DFT results

[PBE] intermetallic ScHf3Al12 in #99, -1% uniaxial strain along [001]: unit-cell edge length a = 4.018 Å, unit-cell edge length c = 17.01 Å, density = 5.468 g/cc, average nearest-neighbor distance = 2.841 Å, smallest first-neighbour distance of scandium = 2.842 Å, largest Sc–ligand distance in the first coordination shell = 3.000 Å
[PBE+D3(BJ)] Ag2BrI in #12, +3.6% shear strain between [010] and [100]: electron band mass = 0.18 m_0
[PBEsol] GeS2Zn in #166: enthalpy of formation = -0.40 eV per atom
[PET-OMat-S (machine-learned potential)] TiTaCo6 in P4/mmm: K0 = 209 GPa
[PBE] zirconium nitride (ZrN) in #194, -1.5% biaxial strain in the (0001) plane: D(E) averaged from about 0.2 eV below to about 0.2 eV above EF = 0.287 states/eV per atom, strain energy = 10.14 meV per atom, mean in-plane stress (negative in compression) = -8.661 GPa
[PET-MAD-S 1.6 (machine-learned potential)] AgS in F-43m: K0 = 69 GPa
[LDA] BaCaF2Cl2 in R-3m, at 2 GPa: electron band mass = 0.86 m_0
[PBEsol] silver sulfide (Ag2S) in #11: relative total energy (Cmcm phase taken as zero) = 0.42 meV per atom
[PBE] In2Te3, sheet: D(E) averaged from about 0.2 eV below to about 0.2 eV above EF = 0.379 states/eV per atom
[rev-vdW-DF2] GeI2La2 in #166: enthalpy of formation = -1.49 eV per atom
[PBEsol] rock-salt CaS in Fm-3m, +2% uniaxial strain along [001], other dimensions held: calculated band-gap energy = 2.30 eV; vs experiment: unstrained CaS (Fm-3m): band gap 4.41 eV
[r2SCAN] hafnium zirconium titanium nitride (HfZrTiN3) in #156: cell volume per atom = 11.1 A^3/atom
[SevenNet-0 (machine-learned potential)] ruthenium cobalt silicide (RuCoSi4) in #123: elastic stiffness coefficient c11 = 136.9 GPa, elastic stiffness coefficient c12 = 166.0 GPa, elastic stiffness coefficient c13 = 162.6 GPa, elastic stiffness coefficient c33 = 256.8 GPa, elastic stiffness coefficient c44 = 37.06 GPa
[PET-OMAD-S (machine-learned potential)] STeZn2 in #160: lowest q = 0 optical phonon frequency ν_opt (minus sign if imaginary) = 48.92 cm-1
[LDA] tungsten molybdenum oxide (WMoO4) in #187: directionally averaged hole effective mass (harmonic mean) = 0.475 m_0
[r2SCAN+D3(BJ)] NaP2SbSe6 in #5: enthalpy of formation = -0.40 eV per atom
[LDA] YSc2InN4 in I-4m2: lowest q = 0 optical phonon frequency ν_opt (minus sign if imaginary) = 142.5 cm-1
[r2SCAN] strontium manganese platinum oxide (Sr3MnPtO6) in #167: net magnetization = 0.00 μB/atom
[LDA (VWN)] gallium tin arsenide (GaSnAs2) in #166, at 7.5 GPa: D(E) averaged from about 0.2 eV below to about 0.2 eV above EF = 0.376 states/eV per atom
[PBEsol] Li9P2N in R-3m: calculated minimum direct energy gap = 1.402 eV
[PBE] intermetallic HfZrTi2W8 in #156, -1.2% biaxial strain in the (0001) plane: perpendicular strain ε⊥ along the (0001) normal = 1.115 %
[PBE] ScAlN2 in P-6m2: calculated band-gap energy = 1.71 eV
[vdW-DF-C09] ZrTiPd2Si4 in Pm, +1% biaxial strain in the (100) plane: D(E) averaged from about 0.2 eV below to about 0.2 eV above EF = 0.307 states/eV per atom
[MS2] ClNNi2 in #156: D(E) averaged from about 0.2 eV below to about 0.2 eV above EF = 0.749 states/eV per atom, average electron speed at the Fermi level = 2.724 10⁵ m/s
[GFN1-xTB (tight binding)] gallium aluminum phosphide (GaAlP2) in #160, -2.25% biaxial strain in the (11-20) plane: strain energy = 10.01 meV per atom, mean in-plane stress (negative in compression) = -3.355 GPa
[PET-MAD-S 1.6 (machine-learned potential)] rock-salt FNa in #225 (remark: without LO-TO splitting): top zone-centre optical mode = 268 cm-1; vs experiment: highest zone-centre phonon 250.5 cm⁻¹
[rev-vdW-DF2] titanium molybdenum rhenium sulfide (TiMo2ReS8) in #187: density = 5.232 g/cc, average nearest-neighbor distance = 2.412 Å, unit-cell edge length a = 3.218 Å, unit-cell edge length c = 24.16 Å, mean S-site bond distance (CN = 3) = 2.412 Å
[PBE] In2GaNAs2 in Imm2: D(E) averaged from about 0.2 eV below to about 0.2 eV above EF = 0.106 states/eV per atom
[PBE] In2GaAl4P7 in Imm2, -1% biaxial strain in the (001) plane: unit-cell edge length a = 3.937 Å, lattice parameter b = 27.58 Å, unit-cell edge length c = 5.690 Å, density = 3.355 g/cc, average nearest-neighbor distance = 2.399 Å, smallest first-neighbour distance of indium = 2.529 Å
[PBEsol] GeSi3 in #160, +2.4% uniaxial strain along [0001] (remark: doubtful: the gap is so narrow that the bands may be inverted): electron band mass = 0.27 m_0
[SevenNet-0 (machine-learned potential)] O2PbSnTe in #107: lowest q = 0 optical phonon frequency ν_opt (minus sign if imaginary) = -44.51 cm-1
[SCAN] lithium fluoride (Li2F) in #164: calculated band-gap energy = 0.00 eV